Simulation summary

According to MACE-MPA-0 (machine-learned potential), L12 MnNi3 (Pm-3m) has an atomic volume of 11.4 Å³/atom. In experiments on MnNi3 (Pm-3m), the volume is 11.60 Å³/atom (diffraction). According to DFT (PBE), the (112̄0) InAlS₃ surface (R3c) (9.5 Å thick film) has an ionization potential (IP) of 6.18 eV. According to DFT-LDA, ordered InSb₀.₅As₀.₅ (P4̄m2) has an atomic volume of 30.8 Å³/atom. According to DFT (PBEsol), an In atom occupying an Al lattice site (next to 12 Al) in ZnAl₂ (P3̄m1) (substituted fraction x = 1/16) has a substitution energy E_sub of 0.73 eV. According to DFT (PBEsol), a Te atom occupying an I lattice site in vacancy-ordered double perovskite cesium platinum iodide (4.17% Te doping) has a calculated ε(lowest unoccupied) − ε(highest occupied) of 0.000 eV and a calculated widest band gap in the vicinity of the Fermi level of 0.281 eV. When undoped Cs2PtI6 (Fm-3m) is measured, the optical gap is 1.3 eV (powder, UV-vis-NIR with integrating sphere). At the HSE06@PBE level, BiSb₃SeSTe₄ (Cm) (remark: doubtful: the step to a band edge, which was taken from another method's bands, may not hold here) shows a calculated band gap of 0.00 eV. At the PBE+D3(BJ) level, a Hg atom occupying a Zn lattice site in B3 zinc oxide (substituted fraction x = 1/16) (remark: doubtful: it includes the strain energy of another functional's geometry) shows a substitution energy E_sub of 2.63 eV. At the r2SCAN+D3(BJ) level, Sc2VN3 (P-3m1) (remark: without LO-TO splitting) shows a highest optical phonon frequency at Γ of 654 1/cm. At the HSE06 hybrid DFT level, HfSnS₂Se₂ (Pm) (remark: doubtful: the gap is so narrow that the bands may be crossed or inverted) shows a calculated band gap of 0.12 eV. At the DFT (PBE) level, an Al atom occupying a Fe lattice site (3-fold site) in ScBiFe₂O₆ (R3) (substituted fraction x = 1/8) (remark: doubtful) shows a substitution energy E_sub of -3.96 eV. According to DFT (PBEsol), B₃P₂Sb (I4̄m2) has a hole effective mass (harmonic mean over directions) of 0.254 m0. According to WC, the (0001) GaAlO₃ surface (R3̄) (8.9 Å thick film) has an electron affinity of 3.11 eV. At the DFT (PBEsol) level, Zn substituting for In in InSb (P3m1) (1 in 18) shows a unit-cell parameter a of 4.573 angstrom, a cell length c of 7.523 angstrom, a mean distance between the dopant and its 4 nearest neighbours of 2.639 angstrom and an atomic volume change ΔΩ/Ω_0 of -1.882 %. At the DFT (PBEsol) level, the (110) surface of Fe2Ni (I4/mmm) (6.9 Å film) shows a density of states within about 0.2 eV of the Fermi energy of 1.090 states/eV per atom, a spin polarization around the Fermi energy of -55.71 % and a largest single-site spin moment (m_max) of 2.831 μB. According to revPBE, the (101̄0) IrCuAl₂ surface (P6₃mc) (7.2 Å thick film) has a workfunction of 3.82 eV. At the DFT (PBE) level, a S atom occupying an I lattice site in marshite (copper(I) iodide) (substituted fraction x = 1/16) shows a unit-cell parameter a of 6.056 angstrom, a mean distance between the dopant and its 4 nearest neighbours of 2.221 angstrom and an atomic volume change ΔΩ/Ω_0 of -2.625 %. At the DFT (PBEsol) level, ScInAl₂O₆ (R3) (remark: doubtful) shows a conduction-band effective mass of 0.41 m0. According to DFT-LDA, a (100) slab of rutile (titanium dioxide) (4.6 Å thick film) has an electron affinity of 5.20 eV. Measurements on TiO2 (rutile, P42/mnm) find an electron affinity of 3.9 eV (approximate). At the HSE06@PBE level, tetragonal zinc diphosphide shows a calculated band gap of 2.16 eV. Measurements on ZnP2 (P43212) find a band gap of 2.18 eV (single crystal, 293 K). At the DFT (PBE) level, a neutral Nb-on-Hf antisite in HfZrNbN3 (I4mm) (30-atom cell) shows a density of states within about 0.4 eV of the Fermi energy of 0.326 states/eV per atom. According to DFT-LDA, ordered PdPtGe₀.₅Si₁.₅ (Pm) has a density of states within about 0.4 eV of the Fermi energy of 0.257 states/eV per atom. According to optB88-vdW, a neutral Ge vacancy (site 5 of 5) in SnGe7 (Amm2) (32-atom cell, Sn-rich) (remark: doubtful: it includes the strain energy of another functional's geometry) has an E_f of 2.27 eV. According to DFT (PBE), the (010) ordered TaAs₀.₅P₀.₅ surface (Imm2) (5.1 Å thick film) has a density of states within about 0.2 eV of the Fermi energy of 0.810 states/eV per atom. At the PET-OMat-S (machine-learned potential) level, the (112̄0) YTeCl surface (P6₃mc) (6.4 Å thick film) shows a γ_surf of 0.43 J m-2. According to DFT (PBEsol), the (010) NaHfGa₈ surface (C2/m) (4.5 Å thick film) has a γ_surf of 0.70 J m-2. According to PBE+D3(BJ), a two-dimensional (2D) nanosheet of InSbSeTe₂ (R3m) (number of layers: 3) (remark: doubtful) has an ionization potential (IP) of 5.17 eV. According to HSE06@PBE, a two-dimensional (2D) nanosheet of ordered W₀.₅Mo₀.₅O₃ (Pmc2₁) (number of layers: 2) has a calculated band gap of 2.23 eV. At the SevenNet-l3i5 (machine-learned potential) level, Hf₂TaC₃ (P3̄m1) shows a lowest zone-center optical phonon frequency (negative if imaginary) of 84.79 1/cm. At the DFT (PBEsol) level, copper tantalum selenide (P4̄3m) shows an atomic volume of 21.8 Å³/atom. According to DFT (PBE), NiAgAl₂ (R3̄m) (remark: doubtful: it includes the strain energy of another functional's geometry) has a heat of formation of -0.22 eV atom⁻¹. At the DFT (PBEsol) level, ZrNb₂CN₂ (Immm) (remark: without LO-TO splitting) shows a highest optical phonon frequency at Γ of 674 1/cm. At the DFT (PBEsol) level, the (11-20) surface of AgInSSe (R3m) (7.7 Å film) shows an ionization potential (IP) of 5.53 eV.